| crystal | space group | system | theory | remark | result | experiment |
|---|---|---|---|---|---|---|
| NaGaAs | C2/m, no. 12 | - | M06-SX | - | theoretical minimum vertical band gap 1.192 eV | - |
| MgZnGe2P4 | I-4 | - | r²SCAN | - | low-frequency dielectric constant 11.5 | - |
| Zr3SeS5 | R3, no. 146 | +0.5% biaxial strain in the (0001) plane | rVV10 | - | theoretical minimum vertical band gap 1.301 eV | - |
| NaLiBaSnO4 | I-4 | - | PBEsol | - | volume per atom 14.7 A^3/atom | - |
| Ag2ZnSiS4 | I-4 | +0.8% uniaxial strain along [110] | PBEsol | - | theoretical band gap 1.56 eV | unstrained Ag2ZnSiS4 (Pc): optical gap 3.28 eV (at an unstated temperature, by diffuse reflectance spectroscopy) |
| Rb2AgBi | Cmcm, no. 63 | - | PBEsol | - | volume per atom 38.3 A^3/atom | - |
| ZrTi5O6 | P-62m, no. 189 | - | PBEsol | - | density of states within about 0.4 eV of the Fermi energy 0.287 states/eV per atom; polycrystalline shear modulus in the Voigt-Reuss-Hill approximation 138.0 GPa; polycrystalline Young's modulus (Hill) 344.9 GPa; C11 399.1 GPa; C12 138.2 GPa; C13 142.0 GPa | - |
| CaIn2O4 | Fd-3m, no. 227 | - | SOGGA | doubtful: it includes the strain energy of another functional's geometry | ΔEf -2.04 eV atom⁻¹ | - |